According to PBEsol+DMFT, a neutral Au vacancy in TaFe4Au [F-43m] (24-atom cell) has a largest lasting magnetic moment of any d shell in the paramagnetic regime of 1.469 Bohr magnetons and a largest unscreened (instantaneous) d-shell local moment of 2.216 Bohr magnetons. According to HSE06 hybrid DFT, a (110)-oriented surface of orthorhombic Mo2C (11.1 Å film) (remark: doubtful: it includes the strain energy of another functional's geometry) has a specific surface energy of 3.09 J/m^2. According to r2SCAN meta-GGA, Ti_V (next to 3 Ge and 7 Si) in orthorhombic V2Mo2Ge3Si5 [Amm2] (1 in 6) has a DOS near E_F (about ±0.4 eV) of 0.335 states/eV per atom. At the TM level, RhPt2Al4 [R-3m] (remark: doubtful: it includes the strain energy of another functional's geometry) shows a heat of formation of -0.96 eV atom⁻¹. According to r2SCAN+rVV10, a (10-10)-oriented surface of trigonal ZrNbMn4 [P-3m1] (4.2 Å film) has a DOS near E_F (about ±0.2 eV) of 0.927 states/eV per atom, a spin polarization near E_F of -4.94 % and a maximum spin magnetic moment on a single atom of 4.052 Bohr magnetons. According to HSE06 hybrid DFT, monoclinic Li3MgRh4Zn4 [Cm] has a theoretical band-gap energy of 0.00 eV. According to BEEF-vdW, V_Ti[0] in triclinic Zr3TiN4 [P-1] (32-atom cell) has a DOS near E_F (about ±0.4 eV) of 0.324 states/eV per atom. At the AM05 level, cubic ZrZn3 [Pm-3m] shows a DOS near E_F (about ±0.4 eV) of 0.649 states/eV per atom. At the r2SCAN+SOC level, Bi substituting for Sn in GeSi3C3Sn [Pm] (1 in 4) shows a DOS near E_F (about ±0.4 eV) of 0.072 states/eV per atom. According to MS1, a (001)-oriented surface of monoclinic TaNb6Mo2 [C2/m] (9.2 Å film) has a DOS near E_F (about ±0.2 eV) of 1.039 states/eV per atom. According to MACE-MPA-0 (machine-learned potential), V_Ag[0] (16-fold site) in cubic SrAg5 [F-43m] (24-atom cell, Ag-rich) has an E_f of 0.61 eV. At the r2SCAN meta-GGA level, the (11-20) surface of Ni3GeSi [P-6m2] (5.7 Å film) shows a work function of 4.88 eV. According to r2SCAN meta-GGA, Li_Mg in tetragonal MgCo2B2 [I4/mmm] (1 in 5) has an a-axis lattice constant of 3.428 Å, a c of 8.108 Å, an average distance from the dopant site to its 16 nearest neighbors of 2.626 Å and a change in average atomic volume of -0.832 %. According to optB88-vdW, N_i[0] in tetragonal LaPd4P2 [P42/mnm] (28-atom cell) has a DOS near E_F (about ±0.4 eV) of 0.529 states/eV per atom. At the GGA-PBEsol level, monoclinic SrCuTaS4 [P21/m] shows an electron effective mass of 1.16 m_e. At the MS1 level, Be2SnSiSb2As2 [P1] shows a theoretical band-gap energy of 0.44 eV. According to DFT-LDA, Zn_Cd (site 1 of 7) in rhombohedral Cd7S6Se [R3m] (1 in 21) has a theoretical largest energy gap near the Fermi level of 0.452 eV and a theoretical HOMO-LUMO gap of 0.452 eV. According to r2SCAN+rVV10, monoclinic TaNb3As2P2 [C2] has a DOS near E_F (about ±0.4 eV) of 0.223 states/eV per atom. According to GGA-PBEsol, a (101) film of RhSn2 (about 11 Å thick, with Ga for the outermost Sn) has an average nearest-neighbour interatomic distance of 2.663 Å, a height difference Δz between the highest and lowest atoms of 8.604 Å and a distance from a substituent to the closest unsubstituted atom of the slab of 2.599 Å. According to HSE06 hybrid DFT, F_O (site 1 of 3) in orthorhombic Li3MnO4 [Pmn21] (12.5% F) has a theoretical largest energy gap near the Fermi level of 3.435 eV, a theoretical HOMO-LUMO gap of 3.435 eV, a M_tot per cell of 5 Bohr magnetons and a maximum spin magnetic moment on a single atom of 2.500 Bohr magnetons. According to DFT-LDA, I substituting for Te (next to 4 Tl and 2 Zr) in Tl4ZrTe4 [C2/m] (1 in 12) (remark: doubtful: it includes the strain energy of another functional's geometry) has a substitution energy of -0.61 eV. At the r2SCAN meta-GGA level, Sb_Sn (site 1 of 4) in trigonal Si3GeSn2 [P3m1] (1 in 12) shows a DOS near E_F (about ±0.4 eV) of 0.195 states/eV per atom. According to r2SCAN meta-GGA, a (010)-oriented surface of orthorhombic Hf5Ga [Cmmm] (19.6 Å film) has a DOS near E_F (about ±0.2 eV) of 1.244 states/eV per atom. According to HSE06 hybrid DFT, trigonal SrLaIr2Ga2 [P-3m1] has a DOS near E_F (about ±0.4 eV) of 0.493 states/eV per atom. According to r2SCAN meta-GGA, S_O (site 3 of 3) in rhombohedral BaMnO3 [R3m] (1 in 18) has a theoretical largest energy gap near the Fermi level of 1.323 eV and a theoretical HOMO-LUMO gap of 1.323 eV. At the r2SCAN+SOC level, Si_C in hexagonal Zr3C2S [P63/mmc] (1 in 16) shows a DOS near E_F (about ±0.4 eV) of 0.217 states/eV per atom. According to GGA-PBEsol, a (100)-oriented surface of monoclinic TaMo3 [C2/m] (7.9 Å film) has a DOS near E_F (about ±0.2 eV) of 0.964 states/eV per atom. At the r2SCAN meta-GGA level, rhombohedral MgTi2C [R-3m] shows a DOS near E_F (about ±0.4 eV) of 0.532 states/eV per atom. According to r2SCAN meta-GGA, triclinic MoFe4 [P-1] (remark: doubtful) has a net magnetic moment μ of 1.79 Bohr magnetons per atom. According to HSE06 hybrid DFT, Se_S (site 1 of 2) in monoclinic SrB2S4 [P2/m] (1 in 16) has a theoretical largest energy gap near the Fermi level of 3.398 eV and a theoretical HOMO-LUMO gap of 3.398 eV. Experiment gives CuAlS2 (I-42d) a band gap of 3.49 eV (300 K, optical). At the r2SCAN0 level, tetragonal CuAlS2 [P-4m2] shows a theoretical largest energy gap near the Fermi level of 3.797 eV and a theoretical HOMO-LUMO gap of 3.797 eV. At the HISS+SOC level, the (010) surface of CdHg2S3 [Cc] (6.2 Å film) shows a theoretical lowest direct bandgap of 2.320 eV.